Simulation summary

Calculations on HfZrGeSi3N8 (Pm, #6) with PBEsol yield an average distance from Ge to its 4 nearest neighbors of 1.857 angstrom and an average distance from Zr to its 4 nearest neighbors of 2.005 angstrom.
Calculations on Cd substituting for Tl (site 2 of 3) in Tl6Sb5Bi (P-4m2, #115) (1 in 12) with PET-OMAD-S (machine-learned potential) yield an energy of substitution of 0.00 eV.
Calculations on Mg2CdZnS2O2 (Pm, #6) with PBEsol (remark: doubtful) yield an average ε∞ of 5.004 and a directionally averaged long-wavelength refractive index of 2.237.
With PET-OMat-S (machine-learned potential), we obtain for the (0001) surface of ScAu3 (P6_3/mmc, #194) (12.0 Å film) a surface energy of 0.97 J/m².
With r²SCAN, we obtain for RuAsN (Pmn2_1, #31) (remark: doubtful) a near-Fermi-level density of states (DOS, window half-width ≈ 0.2 eV) of 0.090 states/eV per atom.
With PBE, we obtain for the (111) surface of AuGa2 (Fm-3m, #225) (10.7 Å film) a near-Fermi-level density of states (DOS, window half-width ≈ 0.2 eV) of 0.471 states/eV per atom.
With HSE06, we obtain for ordered HgTe0.75Se0.25 (P-43m, #215) a calculated widest band gap in the vicinity of the Fermi level of 0.208 eV and a calculated HOMO-LUMO gap of 0.208 eV.
With PBE, we obtain for MgAu2Al (P6_3/mmc, #194) a lattice parameter a of 4.412 angstrom and a lattice parameter c of 8.714 angstrom.
With r²SCAN, we obtain for MgMn6Sn6 (P6/mmm, #191) a ΔEf of -0.05 eV per atom.
With BLYP, we obtain for the (110) surface of MoGeSi (I4mm) (9.2 Å film) a near-Fermi-level density of states (DOS, window half-width ≈ 0.2 eV) of 0.555 states/eV per atom.
Calculations on a neutral Te vacancy in MoReS3Te (P3m1) (24-atom cell, from the pure elements) with PBE+D3(BJ) yield an E_form of 0.28 eV.
Calculations on the (110) surface of CsCl-type MgPd (Pm-3m) (11.3 Å film) with PBEsol yield a work function φ of 3.84 eV.
Calculations on the (11-20) surface of ordered HgS0.5Se0.5 (P3m1, #156) (8.5 Å film) with PBEsol yield a surface energy of 0.17 J/m².
Calculations on C substituting for N (site 5 of 6) in Mo7CrN8 (Cm) (1 in 16) with PET-OMat-S (machine-learned potential) yield an energy of substitution of 0.96 eV.
With PBE, we obtain for CdZn4SSe4 (Imm2, #44) a lattice parameter a of 4.081 angstrom, a lattice parameter b of 20.35 angstrom, a lattice parameter c of 5.787 angstrom, a theoretical density of 4.989 g/cm3, a ⟨dNN⟩ of 2.454 angstrom and a closest atom–atom distance of 2.360 angstrom.
With MS2, we obtain for the neutral C vacancy (site 1 of 2) in Si2CGe (P3m1, #156) (32-atom cell) a near-Fermi-level density of states (DOS, window half-width ≈ 0.4 eV) of 0.149 states/eV per atom.
Calculations on MnFeGe4 (I422, #97) with PBEsol yield a ΔEf of -0.15 eV per atom.
With PBE, we obtain for the neutral Cd vacancy in half-Heusler CdCuSb (24-atom cell) a mean outward relaxation of the nearest neighbours around the defect of -0.051 angstrom and a maximum host-atom displacement of 0.059 angstrom.
Calculations on copper indium selenide (CuInSe2) (R3m, #160) with LDA yield a near-Fermi-level density of states (DOS, window half-width ≈ 0.2 eV) of 0.136 states/eV per atom.
Calculations on the (100) surface of beta-gallia (6.0 Å film) with PBEsol+D3 (remark: doubtful: it includes the strain energy of another functional's geometry) yield a surface energy of 0.81 J/m².
Experiment gives HfTiO4 (orthorhombic alpha-PbO2 type, disordered, Pbcn) a formation enthalpy of -2034 kJ/mol (powder, 298 K, oxide-melt solution calorimetry with tabulated oxide enthalpies). Calculations on ordered Hf0.5Ti0.5O2 (I4_1md, #109) with optB88-vdW (remark: doubtful: it includes the strain energy of another functional's geometry) yield a ΔEf of -3.59 eV per atom.
Calculations on Zn substituting for Ga in LiPtGa2 (Fm-3m, #225) (1 in 16) with PBEsol yield a near-Fermi-level density of states (DOS, window half-width ≈ 0.4 eV) of 0.232 states/eV per atom.
When GaN (F-43m) is measured, the band gap is 3.3 eV (zincblende, 0 K). With PBEsol, we obtain for cubic gallium mononitride a calculated widest band gap in the vicinity of the Fermi level of 1.728 eV and a calculated HOMO-LUMO gap of 1.728 eV.
With MACE-MPA-0 (machine-learned potential), we obtain for the (11-20) surface of GaAlNAs (P3m1) (5.3 Å film) a surface energy of 0.60 J/m².
Calculations on the (110) surface of WGeSi (I4mm, #107) (4.6 Å film) with PBEsol yield a work function φ of 4.59 eV.
Calculations on the (100) surface of K2NiAs2 (Cmcm) (6.4 Å film) with PBE yield an IP of 1.24 eV.
Calculations on the (11-20) surface of Ga2NAs (P3m1) (5.4 Å film) with r²SCAN yield an E_vac − E_CBM of 4.45 eV.
Calculations on InGaSc2Al2N6 (Cm) with r2SCANh yield a calculated energy gap of 3.45 eV.
With PBEsol, we obtain for Te substituting for As in indium monoarsenide (InAs) (P3m1, #156) (1 in 18) a lattice parameter a of 4.351 angstrom, a lattice parameter c of 7.036 angstrom, a doped-site bond distance d_avg, averaged over the 4 nearest neighbours of 2.885 angstrom and a volumetric strain based on volume per atom of 1.998 %.
With PBEsol, we obtain for the (100) surface of O'3-sodium nickel dioxide (7.5 Å film) a work function φ of 5.28 eV.
Calculations on Ga substituting for Cd in CdPtF6 (R-3, #148) (1 in 4) with PBEsol yield a calculated widest band gap in the vicinity of the Fermi level of 0.528 eV and a calculated HOMO-LUMO gap of 0.528 eV.
Calculations on RuCo2IrSi8 (Cmmm, #65) with PBEsol yield a ΔEf of -0.51 eV per atom.